First-principles data

Formula	Space group	Functional	Result	experiment
orthorhombic Au1 Ba1 O5 Ru1	No. 63	r²SCAN	largest altermagnetic splitting 0.12 eV; mean altermagnetic splitting 0.016 eV; lead of the best altermagnetic order over the best other 2.4 meV per magnetic atom	-
cubic Mg1 Pt1	No. 221	GGA-PBE	computed band gap 0.00 eV	-
orthorhombic H1 Na1 Se1	No. 40	HSE	computed least direct gap 3.73 eV	-
monoclinic C1 La2 Mn2 Si2	No. 12	r²SCAN	volume 18.8 Å³/atom	-
orthorhombic Cl5 Mn1 Rb2	No. 63	r²SCAN+U+rVV10	volume 29.2 Å³/atom	-
monoclinic Au1 Rb1 S1	No. 15	r²SCAN+rVV10	density 5.17 g/cm³; energy above competing phases 48 meV/atom; cohesive energy 3.38 eV/atom	-
orthorhombic Li3 Nb1 O4	No. 74	r²SCAN	volume 11.8 Å³/atom	Li3 Nb1 O4 (C2/m): volume = 9.39 Å³/atom (20 K, diffraction)
orthorhombic B1 Re1	No. 63	GGA-PBE	density 16.02 g/cm³; energy above competing phases 264 meV/atom; cohesive energy 7.12 eV/atom; states at Fermi level 0.49 per eV per atom	-
Ni3Fe2TeO9	P63cm	r²SCAN	largest atomic moment 3.86 μB; magnetisation 0.30 T; lead of parallel spins over the best other order -94 meV per magnetic atom	-
monoclinic Al1 Se2 Tl1	No. 15	GGA-PBE	magnetic moment 0.00 μB/atom	-
Chevrel-phase PbMo6Se6S2	-	r²SCAN	formation energy -0.68 eV/atom	-
orthorhombic Mn3 Zn1	No. 63	r²SCAN	magnetic moment 0.95 μB/atom	-
orthorhombic C1 Cl2 Li6	No. 71	HSE	computed least direct gap 1.36 eV	-
rhombohedral Ni1 O6 Sr2 Ta1	No. 148	r²SCAN	largest atomic moment 1.54 μB; magnetisation 0.00 T; lead of parallel spins over the best other order -3 meV per magnetic atom	-
Cs2PtTe2	Immm	r²SCAN	formation energy -0.99 eV/atom	-
CaBiWO4(AsO4)	I-4	HSE	formation energy -1.97 eV/atom	-